MS2 gives TaNb2VO10 (Pm) an electron effective mass m* of 1.80 m0.
PET-OMat-S (machine-learned potential) gives CuCoAl2 (P4/mmm) a G_VRH of 66.29 GPa, a polycrystalline Young's modulus (Hill) of 171.8 GPa, a c11 of 192.7 GPa, a c12 of 115.9 GPa, a c13 of 120.9 GPa and a c33 of 164.1 GPa.
r²SCAN gives hexagonal ZnS a unit cell dimension a of 3.804 Å, a cell parameter along the c axis of 6.244 Å, a mass density of 4.135 g/cm^3, an average nearest-neighbour interatomic distance of 2.333 Å, a minimum first-shell distance around Zn of 2.333 Å and a d_max from Zn to its first coordination shell of 2.335 Å. Experimentally, it has a = 3.814, c = 6.258 Å (wurtzite, 298 K) and a density of 4.09 g/cm³ (wurtzite 2H, X-ray density).
LDA predicts that a sheet of Si has an average in-plane Young's modulus of the sheet of 70.14 N/m.
LDA gives AgCu2Co2 (R3m) (remark: doubtful: it includes the strain energy of another functional's geometry) an E_form of 0.34 eV per atom.
HSEsol gives BiSb3Se3Te3 (R3m) ((001) plane strained biaxially by -1.5%) a calculated energy band gap of 0.27 eV.
GFN1-xTB (tight binding) gives InN a G_VRH of 28.56 GPa, a polycrystalline Young's modulus (Hill) of 76.23 GPa, a c11 of 118.8 GPa, a c12 of 57.00 GPa, a c13 of 52.36 GPa and a c33 of 131.1 GPa. When it is measured, the C12 is 104 GPa (298 K). When InN (P63mc) is measured, the C11 is 225 GPa (film, grazing-incidence inelastic x-ray scattering), the C13 is 108 GPa (film, grazing-incidence inelastic x-ray scattering) and the C33 is 265 GPa (film, grazing-incidence inelastic x-ray scattering).
r²SCAN predicts that HfGeO4 (P-421m) has an electron effective mass m* of 0.49 m0.